## Ba3Sn2 [P4_32_12], ε_[001] = +0.5%, uniaxial
PET-MAD-S 1.6 (machine-learned potential) results
volume: 39.7 Å³ per atom

## Al5N6Y [C2/m]
PBE results
mean distance from the Al site to its 6 nearest neighbours: 2.102 Å

## BiHgMg [F-43m]
SevenNet-0 (machine-learned potential) results
volume: 28.8 Å³ per atom

## rhombohedral CsGeI3
PBEsol+D3(BJ) results
remark: doubtful: this method may have relaxed the cell to another structure than the given one
shear modulus (Hill average): 15.33 GPa
Young's modulus (Hill average): 38.20 GPa
elastic constant C11: 44.28 GPa
elastic constant C12: 12.92 GPa
elastic constant C13: 17.91 GPa
elastic constant C33: 39.25 GPa

## Hg2Se3Zn [I-4m2]
PET-OMat-S+D3(BJ) (machine-learned potential) results
lowest optical phonon at the zone centre (negative if imaginary): 19.01 cm⁻¹

## γ-CuBr [F-43m]
LDA results
Poisson's ratio (Hill average): 0.431
longitudinal speed of sound in a polycrystal: 3.826 km/s
transverse speed of sound in a polycrystal: 1.336 km/s
elastic Debye temperature: 164.2 K
measured: longitudinal speed of sound = 3.33 km/s (single crystal, low temperature, resonant Brillouin scattering), Debye temperature = 207 K (300 K)

## CuO2Zn [P-4m2], at 4 GPa
SevenNet-0 (machine-learned potential) results
volume: 11.8 Å³ per atom

## BaSr2Sn3O9 [P4/mmm], +1.6% biaxial strain in the (001) plane
r2SCAN results
calculated smallest direct gap: 2.408 eV

## GaInO3 [R-3c]
LDA (VWN) results
calculated smallest direct gap: 1.175 eV
measured: GaInO3 (β-Ga2O3 type, C2/m): band gap = 3.3 eV (approximate)

## orthorhombic FeSe2
LDA results
calculated band gap: 0.32 eV
measured: band gap = 0.9 eV

## AlB2N3 [P6_3/mmc]
rev-vdW-DF2 results
volume: 11.4 Å³ per atom

## O8P4Zr7 [P-1], ε_[010] = +0.5%, uniaxial
r2SCAN results
lattice constant a: 6.473 Å
lattice constant b: 6.773 Å
lattice constant c: 7.785 Å
density: 4.809 g/cm³
mean distance to the nearest neighbour: 2.202 Å
shortest distance from P to its first shell of neighbours: 2.550 Å

## Al2As5B2In4Sb3 [Amm2], +1.12% shear deformation between [100] and [010]
LDA results
energy relative to the unstrained cell: 0.201 meV/atom
shear stress: 0.240 GPa

## NbP [I4_1md], -2% (001) biaxial strain
PBE results
volume: 15.7 Å³ per atom

## CoMn2Ni [Pmmm]
AM05 results
net moment: 0.00 μB per atom

## ordered ScIn0.5Ga0.5O3 [R3]
PBEsol results
energy of formation: -2.69 eV per atom

## ordered Ga0.75Al0.25As [P-4m2], +2% (001) biaxial strain
PBE results
energy relative to the unstrained cell: 6.018 meV/atom
mean in-plane stress, positive in tension: 1.986 GPa

## S2SiTa2 [R-3m], -1% (0001) biaxial strain
PBE+D3(BJ) results
volume: 18.0 Å³ per atom

## ordered CdS0.25Te0.75 [Pmm2]
SevenNet-l3i5 (machine-learned potential) results
volume: 33.6 Å³ per atom

## PbSnO3 [P4mm]
HSE06 results
calculated smallest direct gap: 3.203 eV
measured: PbSnO3 (Fd-3m): band gap = 2.8 eV (powder, UV-vis diffuse reflectance)

## ordered Ge0.75Si0.25O2 [R-3], -1.2% (0001) biaxial strain
rigid-ion Morse (force field) results
energy relative to the unstrained cell: 4.101 meV/atom
mean in-plane stress, positive in tension: -6.420 GPa

## BP [P-6m2]
rev-vdW-DF2 results
shear modulus (Hill average): 46.97 GPa
Young's modulus (Hill average): 115.4 GPa
elastic constant C11: 405.7 GPa
elastic constant C12: 110.4 GPa
elastic constant C13: -1.14 GPa
measured: BP (F-43m): shear modulus = 136 GPa, Young's modulus = 324 GPa

## L10 CoPt
WC results
density of states within about 0.2 eV of the Fermi level: 1.092 states/eV per atom
mean Fermi velocity: 3.911 10⁵ m/s
spin polarisation near the Fermi level: -60.79 %
largest spin moment on one atom: 1.843 μB
measured: ordered moment = 1.7 μB (for Co, on a powder)

## AsCu3Li3P [P3m1]
PET-OMat-S (machine-learned potential) results
remark: without LO-TO splitting
top optical phonon: 473 cm⁻¹